[rev-vdW-DF2] ordered SnSe₀.₃₇₅S₀.₆₂₅ in Cm: formation energy = -0.55 eV per atom
[DFT-PBEsol] NaY2CuS4 in Cmcm: formation energy = -1.68 eV per atom
[DFT-PBEsol] Na2TaNbO6 in R3m: formation energy = -2.61 eV per atom
[DFT-PBE] Cu₈O₂SeS in F4̄3m: formation energy = -0.19 eV per atom
[DFT-PBEsol] Sc₂PtCdZn₂ in Amm2: formation energy = -0.56 eV per atom
[MACE-MPA-0 (machine-learned potential)] Na₄O₁₂I₃Br in R3: formation energy = -1.03 eV per atom
[DFT-PBE] YInN2 in R-3m: formation energy = -0.72 eV per atom
[DFT-PBEsol] K2PdCl4 in P4/mmm: formation energy = -1.42 eV per atom; vs observed: formation enthalpy = -1095 kJ/mol, or -1.621 eV/atom (298 K)
[DFT-r2SCAN] ZrTiCu2 in Cm (remark: doubtful: it includes the strain energy of another functional's geometry): formation energy = -0.08 eV per atom
[PET-OMat-S (machine-learned potential)] NaLiTaNbS₆ in R3: formation energy = -1.00 eV per atom
[DFT (LDA)] WMoSe2Te2 in Pmn21, sheet, 1 layer (remark: doubtful: it includes the strain energy of another functional's geometry): formation energy = -0.30 eV per atom
[DFT-PBEsol] ordered Cd₀.₅Hg₀.₅Se in P3m1: formation energy = -0.37 eV per atom
[PET-MAD-S 1.6 (machine-learned potential)] Ba₄SrAl₉ in R3m: formation energy = -0.30 eV per atom
[r2SCAN+D3(BJ)] TaW2ZrSeS7 in Pm: formation energy = -1.10 eV per atom
[DFT-PBEsol] Hg₄ZnCdTe₆ in C2: formation energy = -0.16 eV per atom
[AM05] Ga₂AlB₂P₅ in R3m (remark: doubtful: it includes the strain energy of another functional's geometry): formation energy = -0.19 eV per atom
[PET-OMat-S (machine-learned potential)] IrGa3 in P42/mnm: formation energy = -0.36 eV per atom; vs observed: formation enthalpy = -165 kJ/mol (298 K, direct synthesis calorimetry)
[PET-OMAD-S (machine-learned potential)] AuAl in P2₁/m: formation energy = -0.42 eV per atom; vs observed: AuAl (phase not stated): formation enthalpy = -77.4 kJ/mol (assumed ordered)
[rev-vdW-DF2] WS₃ (tungsten(VI) sulfide) in P4/ncc: formation energy = -0.43 eV per atom
[PBE+D3(BJ)] ordered InSe₀.₅S₀.₅ in P6₃mc, 2D sheet, thickness 1 layer: formation energy = -0.46 eV per atom
[DFT (LDA)] C54 TiSi2 in Fddd (remark: doubtful: it includes the strain energy of another functional's geometry): formation energy = -0.62 eV per atom; vs observed: formation enthalpy = -171 kJ/mol, or -0.591 eV/atom (solute-solvent drop calorimetry)
[DFT-PBEsol] MnCo₆Pt in P4/mmm: formation energy = 0.05 eV per atom
[LAK] SnBiSbTe₄ in C2/m (remark: doubtful: it includes the strain energy of another functional's geometry): formation energy = 0.06 eV per atom
[DFT-PBE] BaSrCuO3 in C2/m: formation energy = -2.01 eV per atom
[DFT-r2SCAN] Ga2AsN in Cm: formation energy = -0.35 eV per atom
[DFT-PBE] In₃Al₂GaAs₃Sb₃ in Cm: formation energy = -0.16 eV per atom
[DFT-r2SCAN] Sn3Ge3SeS2Te3 in Cm: formation energy = -0.21 eV per atom
[PET-OMat-S (machine-learned potential)] AgIr₃ in Pm3̄m: formation energy = 0.46 eV per atom
[DFT (LDA)] MgAg in R-3m: formation energy = -0.13 eV per atom; vs observed: MgAg (B2, Pm-3m): formation enthalpy = -37.6 kJ/mol
[DFT-PBEsol] Ti₂CuAl in Cmmm: formation energy = -0.24 eV per atom
[DFT-PBEsol] LaY₂LuO₆ in P3m1: formation energy = -3.52 eV per atom
[DFT-PBEsol] Hf₂CN in P3̄m1 (remark: doubtful: it includes the strain energy of another functional's geometry): formation energy = -1.30 eV per atom